DFT results

compound & space group & case & theory & remark & calculated energy gap [eV] & experiment \\
\hline
wurtzite AlAs & P63mc & - & GW (G0W0@PBE) & - & 2.37 & AlAs (cubic, F-43m): band gap = 2.16 eV (indirect) \\
orthorhombic YNbO$_{4}$ & Cmmm & external pressure of 1.5 GPa & PBE & - & 2.14 & YNbO4 (monoclinic fergusonite, C2/c) at ambient pressure: band gap = 4.56 eV (powder, 300 K, diffuse reflectance) \\
trigonal CdMn$_{3}$Te$_{4}$ & P-3m1 & - & r2SCAN+rVV10 & not the ground state & 0.00 & - \\
LiNa5S6 & Amm2 & - & LDA & - & 0.55 & - \\
monoclinic Mg$_{5}$ZnS$_{6}$ & C2/m & +2% strain along the [100] axis, no transverse cell relaxation & WC & - & 1.79 & - \\
Fe6GaAs & P-6m2 & spins alternating (0001) planes & PBE & - & 0.00 & - \\
rhombohedral Ga$_{2}$TeSe & R3m & - & HSE06@PBE & - & 1.02 & GaTe0.5Se0.5 (alloy, monoclinic, C2/m): band gap = 1.8 eV (nanostructure, photoluminescence) \\
tetragonal Pb$_{2}$ZrRuO$_{6}$ & P4mm & - & PBE & - & 0.00 & - \\
tetragonal Li$_{2}$Be$_{2}$CS & P4mm & - & HSE06@PBE & - & 2.33 & - \\
orthorhombic Nb$_{2}$O$_{5}$ & Pbam & +0.75% equibiaxial strain in (001) & HSE06 & - & 3.80 & unstrained Nb2O5 (phase not stated): band gap = 3.4 eV (approximate) \\
tetragonal LiTaO$_{3}$ & P4/mbm & - & PBE & - & 2.45 & LiTaO3 (R3c): band gap = 4.7 eV \\
HfSnSi2O8 & I-4m2 & - & revPBE & - & 2.61 & - \\
MgCdZn2O4 & P3m1 & +2.25% biaxial strain in the (0001) plane & r2SCAN & - & 0.44 & - \\
MnReS4 & P2/m & - & LAK & - & 0.00 & - \\
cubic Ge$_{5}$SiN$_{8}$ & F-43m & -3% equibiaxial strain in (001) & HSE06@PBE & - & 2.85 & - \\
TiGe & F-43m & - & HSEsol & - & 0.67 & - \\
rhombohedral Mg$_{4}$TeSe$_{3}$ & R3m & -3% equibiaxial strain in (0001) & LDA & - & 1.13 & - \\
CuPt-ordered InAlP$_{2}$ & - & -3% equibiaxial strain in (0001) & HSE06@PBE & - & 1.74 & Al0.5In0.5P (alloy, F-43m): smallest direct gap = 2.61 eV (film, 6e+17 carriers per cm³, p-type cladding layer in laser structure, photoreflectance) \\
YAl3N4 & Pm & on the lattice of InAl3N4 & WC & - & 2.33 & - \\
orthorhombic BaCaHf$_{2}$O$_{6}$ & Pmm2 & - & PBEsol & - & 3.71 & - \\
hexagonal KCo$_{2}$In$_{9}$ & P6/mmm & -1.5% equibiaxial strain in (10-10) & AM05 & - & 0.00 & - \\
trigonal Ge$_{2}$Sb$_{2}$Se$_{5}$ & P-3m1 & - & HSE06 & - & 0.40 & - \\
orthorhombic CaSeO$_{4}$ & Cmcm & cell parameters taken from CaSO$_{4}$ & PBEsol & - & 3.82 & - \\
hexagonal ZnIn$_{2}$SnO$_{6}$ & P-6m2 & - & HSEsol & - & 0.17 & - \\